BaLaFe2O6 (space group Fm-3m), no spin by RPBE → volume 11.8 Å³ per atom
Nb3Sb (space group Pm-3n), +1.6% uniaxial strain along [001] by GGA-PBEsol → energy relative to the unstrained cell 3.769 meV/atom, uniaxial stress, positive in tension 4.422 GPa
orthorhombic MnAl6, +2.25% biaxial strain in the (001) plane by GGA-PBE → lattice constant a 7.695 Å, lattice constant b 6.599 Å, lattice constant c 8.708 Å, density 3.257 g/cm³, mean distance to the nearest neighbour 2.522 Å, shortest distance from Al to its first shell of neighbours 2.452 Å; vs lab value: MnAl6 (Cmcm): a = 7.552, b = 6.498, c = 8.87 Å (on the paper's own axes); unstrained MnAl6 (Cmcm): density 3.27 g/cm³ (single crystal, contains slight Zn, Zn0.03Mn0.96Al6)
ordered ZrSi0.5Ge1.5N4 (space group Cm) by PET-OMAD-S (machine-learned potential) (remark: without LO-TO splitting) → highest zone-center phonon 882 cm⁻¹
ZnAl2P2I2 (space group C2), +2% biaxial strain in the (001) plane, other dimensions held by GGA-PBE → mean distance to the nearest neighbour 2.449 Å, shortest distance from P to its first shell of neighbours 2.317 Å, longest distance from P to its first shell of neighbours 2.339 Å
AgBiO2 (space group C2/m) by MACE-MPA-0 (machine-learned potential) → formation energy -0.92 eV per atom
YGe2NbO8 (space group I-4), -1% uniaxial strain along [100] by GGA-PBEsol (remark: doubtful: the k-points may have missed a band edge, or a crossing of bands) → electron effective mass 1.94 electron masses
Cs2Fe2Ta4O13 (space group C2/m) by PBE+U → formation energy -2.86 eV per atom
TaP2SbO10 (space group P4mm) by GGA-PBE (remark: doubtful: it includes the strain energy of another functional's geometry) → formation energy -1.36 eV per atom
PbNbCSn (space group P3m1) by GGA-PBEsol (remark: doubtful) → mean Fermi velocity 3.795 10⁵ m/s
aluminum niobate (space group P-4m2) by GGA-PBE → volume 10.1 Å³ per atom
cadmium chloride (space group P-4m2) by PBE+D3(BJ) → volume 28.6 Å³ per atom; vs lab value: CdCl2 (R-3m): volume 24.94 Å³/atom (diffraction)
Ta3Si3C5 (space group Cm), +3% biaxial strain in the (001) plane by GGA-PBEsol → density of states within about 0.4 eV of the Fermi level 0.226 states/eV per atom, energy relative to the unstrained cell 30.11 meV/atom, mean in-plane stress, positive in tension 14.33 GPa
ordered MoS1.5Se0.5 (space group P21/m), +2.4% biaxial strain in the (001) plane by PET-OMat-S+D3(BJ) (machine-learned potential) → volume 18.7 Å³ per atom
Mn3Pt (space group Pm-3m) by GGA-PBE (remark: not the ground state) → volume 12.1 Å³ per atom; vs lab value: volume 14.08 Å³/atom (diffraction)
AgCu2Sn (space group F-43m) by PET-OMat-S (machine-learned potential) → volume 16.4 Å³ per atom
PtSe2, sheet, -2.4% uniaxial strain in its plane, at right angles to a shortest lattice vector by GGA-PBE → ionization energy 5.54 eV
ordered Sc0.875Al0.125N (space group C2/m), +1.2% uniaxial strain along [100] by GGA-PBEsol → volume 10.9 Å³ per atom
Ti7V (space group P-6m2), +2% biaxial strain in the (0001) plane by GFN1-xTB (tight binding) → energy relative to the unstrained cell 12.85 meV/atom, mean in-plane stress, positive in tension 4.971 GPa
RuNiGe2 (space group Pmc21), +2.4% biaxial strain in the (001) plane by GGA-PBEsol → volume 14.2 Å³ per atom
ordered AlP0.5As0.5 (space group P-4m2), +3.6% shear strain between [100] and [001] by GFN1-xTB (tight binding) → energy relative to the unstrained cell 3.771 meV/atom, shear stress 1.562 GPa
B2 PdCu by revPBE (remark: doubtful) → density of states within about 0.2 eV of the Fermi level 0.657 states/eV per atom
platinum (space group Fm-3m) by RPBE → bulk modulus 231 GPa; vs lab value: bulk modulus 278.3 GPa (298 K, isothermal)
quartz (silica) (space group P3121) by GW (G0W0@PBEsol) → computed band gap 8.60 eV; vs lab value: band gap 8.9 eV (α-quartz)